Q: What does mBEEF give for the RuCo₂Ag(11-20) surface [P3m1] (7.9 Å film)?
A: The net magnetization is 1.18 Bohr magnetons per atom.

Task: estimate the r2SCAN+rVV10 result for the W₂Co₃Ni₃(10-10) surface [R32] (3.9 Å film).
Answer: net magnetization 0.55 Bohr magnetons per atom

Q: What does HSEsol give for PuSb [Fm-3m] (remark: doubtful: the cells may be in different spin or electronic states, so their differences needn't come from the stated change)?
A: The net magnetization is 2.54 Bohr magnetons per atom.
Experiment gives it a saturation moment per atom of 0.34 μB (single crystal, 5 K, SQUID magnetization).

Q: What does r2SCAN meta-GGA give for a slab model of the (110) surface of NbMnCoGa (about 10 Å thick, with Rh for the outermost Co)?
A: The net magnetization is 0.81 Bohr magnetons per atom.

Q: What does HSE06 hybrid DFT give for the Ti₂Pt₃Zn(100) surface [C2/m] (12.3 Å film)?
A: The net magnetization is 0.12 Bohr magnetons per atom.

Q: What does DFT-LDA give for VSnS₂Se₂ [Pm]?
A: The net magnetization is 0.11 Bohr magnetons per atom.

Task: estimate the r2SCAN+rVV10 result for Cs₂CuMnI₂Cl₄ [Fmmm].
Answer: net magnetization 0.40 Bohr magnetons per atom

Q: What does r2SCAN meta-GGA give for the FeCoSi(10-10) surface [P-62m] (5.1 Å film)?
A: The net magnetization is 1.37 Bohr magnetons per atom.

Q: What does DFT (PBEsol) give for the USn₃(111) surface [Pm-3m] (10.5 Å film) (remark: not the ground state; doubtful)?
A: The net magnetization is 0.03 Bohr magnetons per atom.

Task: estimate the HSE06 hybrid DFT result for the FePt₄(100) surface [I4/m] (6.1 Å film).
Answer: net magnetization 1.05 Bohr magnetons per atom

Task: estimate the r2SCAN meta-GGA result for the RhPd₃(100) surface [I4/mmm] (5.8 Å film).
Answer: net magnetization 0.59 Bohr magnetons per atom

Q: What does HSE06+D3(BJ) give for a two-dimensional (2D) nanosheet of VSnPtSe₆ [Cm] (1 layer)?
A: The net magnetization is 0.11 Bohr magnetons per atom.

Task: estimate the DFT (PBEsol) result for the Mg₅MnPt₆(001) surface [Immm] (18.7 Å film).
Answer: net magnetization 0.37 Bohr magnetons per atom

Task: estimate the MS0 result for a slab model of the (0001) surface of Ti₃Mo₂ (about 9 Å thick ({111} on the underlying cubic axes), with V for the outermost Ti).
Answer: net magnetization 0.30 Bohr magnetons per atom

Task: estimate the DFT (PBEsol) result for a slab model of the (001) surface of LaSn (about 13 Å thick, with Eu for the outermost La).
Answer: net magnetization 1.19 Bohr magnetons per atom

Q: What does HSE06 hybrid DFT give for the Ru₃Pt₂Ni(010) surface [Cm] (4.1 Å film)?
A: The net magnetization is 0.98 Bohr magnetons per atom.

Task: estimate the SOGGA result for Co₂Pt₇ [Fmmm].
Answer: net magnetization 0.70 Bohr magnetons per atom

Q: What does DFT-LDA give for the Ti₆CoCu₅(001) surface [C2/m] (18.9 Å film)?
A: The net magnetization is 0.05 Bohr magnetons per atom.

Task: estimate the optPBE-vdW result for RhPt₂Zn [I4/mmm].
Answer: net magnetization 0.11 Bohr magnetons per atom

Task: estimate the r2SCAN meta-GGA result for CoNi2B [Cmcm].
Answer: net magnetization 0.48 Bohr magnetons per atom

Q: What does HSEsol give for the Hf₂CrN₃(001) surface [Immm] (18.4 Å film)?
A: The net magnetization is 0.52 Bohr magnetons per atom.

Task: estimate the DFT (PBEsol) result for L12 VPt₃.
Answer: net magnetization 0.31 Bohr magnetons per atom
Experimentally, it has a saturation moment per atom of 0.0253 μB (Cu3Au type, atomically ordered).

Q: What does DFT-LDA give for the ScCoH₃(100) surface [Cmcm] (3.4 Å film)?
A: The net magnetization is 0.19 Bohr magnetons per atom.

Q: What does HSE12s give for NpAs₂ [P4/nmm]?
A: The net magnetization is 1.02 Bohr magnetons per atom.